rhombohedral AlScN2 in R-3m by PBEsol → volume 9.7 Å³/atom
zinc-blende ZnS in F-43m, under biaxial strain of +0.8% in the (001) plane by PBEsol → volume 19.3 Å³/atom; vs experiment: unstrained ZnS (F-43m): volume 20.51 Å³/atom (diffraction)
cubic perovskite CsCaBr3 in Pm-3m by MACE-MPA-0 (machine-learned potential) → volume 38.5 Å³/atom
cubic boron arsenide in F-43m, at 4 gigapascals by GFN1-xTB (tight binding) → volume 12.7 Å³/atom; vs experiment: BAs (F-43m) at ambient pressure: volume 13.63 Å³/atom (diffraction)
monoclinic niobium diphosphide (NbP2) in C2/m by PET-OMAD-S (machine-learned potential) → volume 15.6 Å³/atom
cubic Pb3MgSe4 in Pm-3m by PBEsol → volume 26.8 Å³/atom
gamma-CuBr in F-43m, at 2 GPa by GFN1-xTB (tight binding) → volume 23.6 Å³/atom; vs experiment: CuBr (F-43m) at ambient pressure: volume 23.09 Å³/atom (diffraction)
L11 CuPt in R-3m, at 5 gigapascals by PBEsol → volume 13.1 Å³/atom
delta-SnAu, at 2 gigapascals by PBE+D3(BJ) → volume 22.6 Å³/atom; vs experiment: SnAu (P63/mmc) at ambient pressure: volume 22.35 Å³/atom (diffraction)
platinum (Pt) by PBE → volume 15.7 Å³/atom; vs experiment: volume 15.09 Å³/atom (diffraction)
rhombohedral InNaS2 in R-3m by r²SCAN+rVV10 → volume 20.6 Å³/atom; vs experiment: volume 20.76 Å³/atom (diffraction)
hexagonal NbTaZr2N4 in P-6m2 by r2SCAN → volume 11.3 Å³/atom
zinc-blende SiGe in F-43m by r2SCAN → volume 21.5 Å³/atom
rhombohedral Hf2CO in R-3m by MACE-MPA-0 (machine-learned potential) → volume 12.2 Å³/atom
antifluorite Na2S in Fm-3m by PBE → volume 23.6 Å³/atom; vs experiment: volume 23.39 Å³/atom (diffraction)
zinc aluminate spinel in Fd-3m by PET-OMat-S (machine-learned potential) → volume 9.8 Å³/atom; vs experiment: volume 9.46 Å³/atom (diffraction)